First-principles data

Calculations on Li6PSe5Cl (F-43m) with LAK yield a volume of 24.3 Å³/atom.
Calculations on Ga5ScN6 (Pmm2) with GFN1-xTB (tight binding) yield a volume of 12.3 Å³/atom.
Calculations on AuCuIn2 (P-6m2) with r2SCAN yield a volume of 19.6 Å³/atom.
With PBEsol, we obtain for NbMo4Co (F-43m) (remark: not the ground state) a formation energy of 0.43 eV/atom.
With PBEsol, we obtain for Ag3Cu4 (I4/mmm) a density of states within about 0.2 eV of the Fermi level of 0.295 states/eV per atom.
With WC, we obtain for Y3TiN (Pm-3m) a density of states within about 0.2 eV of the Fermi level of 1.257 states/eV per atom, a spin polarisation near the Fermi level of 14.60 % and a largest spin moment on one atom of 1.351 μB.
With MS0, we obtain for molybdenum disilicide (Pnma) a volume of 14.1 Å³/atom. Experimentally, MoSi2 (I4/mmm) has a volume of 13.42 Å³/atom (diffraction).
Calculations on Ta3W13 (Amm2) with r2SCAN yield a lattice constant a of 6.384 Å, a lattice constant b of 9.033 Å, a lattice constant c of 9.040 Å, a density of 18.68 g/cm³, a mean distance to the nearest neighbour of 2.750 Å and a shortest distance from W to its first shell of neighbours of 2.732 Å.
Calculations on MgCuP (P4/nmm) with r2SCAN yield a calculated smallest direct gap of 0.897 eV.
With PBEsol, we obtain for TiAl8 (I4/mmm) a density of states within about 0.2 eV of the Fermi level of 0.560 states/eV per atom, a shear modulus (Hill average) of 19.95 GPa, a Young's modulus (Hill average) of 55.82 GPa, an elastic constant C11 of 110.5 GPa, an elastic constant C12 of 91.77 GPa and an elastic constant C13 of 70.62 GPa.
With PET-OMat-S (machine-learned potential), we obtain for Zr2PtRu3Si4 (P-4m2) (remark: without LO-TO splitting) a highest zone-center phonon of 477 cm-1.
Calculations on TaNb2Ni2Al7 (Cm) (+3% uniaxial strain parallel to [010]) with BEEF-vdW yield a volume of 15.6 Å³/atom.